Calculations on rhombohedral Ge1 O3 Sn1 in R-3 with HSE06+D3 yield a frequency of the highest optical mode at Γ calculated with the HSE06 hybrid functional, neglecting LO–TO splitting of 748 1/cm, a strongest IR line intensity normalized to the sum of all IR intensities, calculated with HSE06 of 53 %, a HSE06 integrated intensity of the strongest infrared band of 2312 km/mol per formula unit, a volume-normalised total infrared band strength at the HSE06 level of 61.71 km/mol per Å³ and a HSE06 frequency of the most intense IR mode of 503 1/cm.
As measured, Ca3WO6 (P21/c) has a band gap of 3.6 eV (powder, diffuse reflectance). Calculations on Ca3WO6 in P21/c with DFT-HSE06 yield a calculated band-gap energy of 4.7 eV.
Calculations on orthorhombic B4 Mn2 Nb1 in Immm with DFT-r2SCAN yield a D_calc of 6.58 g/cm3, an energy above the lowest-energy combination of other phases of -9 meV per atom, an atomisation energy per atom of 5.98 eV atom⁻¹ and a DOS at the Fermi level of 0.25 per eV per atom.
Calculations on monoclinic Ba1 Ga2 Ge2 O8 in P2_1/c with DFT-r2SCAN yield a MFP below which phonons contribute 50% of κ_lat at 300 K (r²SCAN, BTE) of 37.7 nm and a r2SCAN BTE 4ph share of heat-carrying phonon scattering at T = 300 K of 16.3 %.